[DFT (r2SCAN)] rutile-type ZrO2: hole conductivity effective mass (directional harmonic mean) = 1.940 m_0
[DFT (PBEsol)] wurtzite ZnO (space group P63mc), -0.8% biaxial strain in the (0001) plane: volume per atom = 11.7 Å³ per atom [observed: unstrained ZnO (P63mc): volume 11.90 Å³/atom (293 K, diffraction)]
[GW (G₀W₀@PBE)] ZrPtS4 (space group P2/m, no. 10), biaxial ε_∥ = -2%, (100) plane: computed minimum vertical band gap = 1.399 eV
[DFT (PBE)] PtNi3Ti2Si2 (space group Pm, no. 6), uniaxial strain ε = +1.2% along [001]: computed bandgap energy = 0.00 eV
[DFT-LDA] HfZr2TiO8 (space group C222, no. 21), -3% biaxial strain parallel to (001), zero out-of-plane strain (remark: doubtful): hole conductivity effective mass (directional harmonic mean) = 2.282 m_0
[BLYP] Ti2NbVN4 (space group R3m), +1.5% biaxial strain in the (10-10) plane: density of states within about 0.2 eV of the Fermi energy = 0.530 states/eV per atom
[SevenNet-l3i5 (machine-learned potential)] Mg2CdZnO4 (space group Pm, no. 6), biaxial ε_∥ = -1%, (001) plane: E_strained − E_unstrained = 1.207 meV atom⁻¹, avg. in-plane stress (+ = tension) = -1.439 GPa
[PW91+U] MgMnSSe (space group Pmm2) (remark: not the ground state): effective mass of electrons = 0.19 m_0
[PET-OMat-S (machine-learned potential)] CrNbHfN3 (space group P3m1, no. 156) (remark: not the ground state): volume per atom = 10.5 Å³ per atom
[MACE-MPA-0 (machine-learned potential)] BaSc2ZrO6 (space group P21/c, no. 14): volume per atom = 15.8 Å³ per atom
[PET-OMat-S (machine-learned potential)] PdPtNi6 (space group P4/mmm, no. 123), under +1.12% shear between [001] and [110]: E_strained − E_unstrained = 0.533 meV atom⁻¹, shear stress τ = 1.266 GPa
[DFT (r2SCAN)] CaInAs (space group P63/mmc, no. 194), in the unit cell of CaAgAs (remark: doubtful): density of states within about 0.2 eV of the Fermi energy = 0.449 states/eV per atom
[DFT (r2SCAN)] Ir: density of states within about 0.2 eV of the Fermi energy = 0.882 states/eV per atom, mean Fermi speed = 8.154 10⁵ m/s
[LAK] Ruddlesden–Popper Sr3Ti2O7 (space group I4/mmm): computed minimum vertical band gap = 2.772 eV
[MACE-MPA-0 (machine-learned potential)] Ga2Sb2Se3Te3 (space group C2/m, no. 12): bulk modulus K = 16 GPa
[DFT (PBE)] TiVO4 (space group Pmc21, no. 26), biaxial ε_∥ = +1%, (001) plane: density of states within about 0.4 eV of the Fermi energy = 0.223 states/eV per atom, DOS spin polarization near E_F = 75.61 %, maximum site-projected spin moment = 1.010 μB, E_strained − E_unstrained = 1.477 meV atom⁻¹, avg. in-plane stress (+ = tension) = 1.671 GPa
[DFT (PBE)] ordered Si1.5Ge0.5Ta (space group F222, no. 22): heat of formation = 0.21 eV per atom
[PET-MAD-S 1.6 (machine-learned potential)] AgCu2AuSn2 (space group I4mm, no. 107): heat of formation = 0.03 eV per atom
[rev-vdW-DF2] HfZr2TiSe8 (space group P2/m, no. 10), biaxial ε_∥ = -1%, (100) plane: density of states within about 0.4 eV of the Fermi energy = 0.235 states/eV per atom, E_strained − E_unstrained = 1.971 meV atom⁻¹, avg. in-plane stress (+ = tension) = -1.237 GPa
[PET-OMAD-S+D3(BJ) (machine-learned potential)] InGa3TeSe3 (space group P3m1): bulk modulus K = 36 GPa
[Vashishta (force field)] high quartz (SiO2), +1% [0001] uniaxial strain, lateral dimensions fixed (remark: without LO-TO splitting): highest optical phonon frequency at Γ = 579 cm-1 [observed: unstrained SiO2 (rutile (stishovite), P42/mnm): highest zone-centre phonon 967 cm⁻¹ (Raman scattering)]
[DFT (PBEsol)] BPO4 (space group P1, no. 1), biaxial ε_∥ = -3%, (001) plane: hole conductivity effective mass (directional harmonic mean) = 4.116 m_0, E_strained − E_unstrained = 9.511 meV atom⁻¹, avg. in-plane stress (+ = tension) = -5.198 GPa
[r2SCAN+rVV10] BiNiO2S (space group P4mm): density of states within about 0.2 eV of the Fermi energy = 0.521 states/eV per atom, DOS spin polarization near E_F = 10.62 %, maximum site-projected spin moment = 1.081 μB
[r2SCAN+D4] Ga8P3NAs4 (space group R3m), +1.5% biaxial strain in the (0001) plane: volume per atom = 20.4 Å³ per atom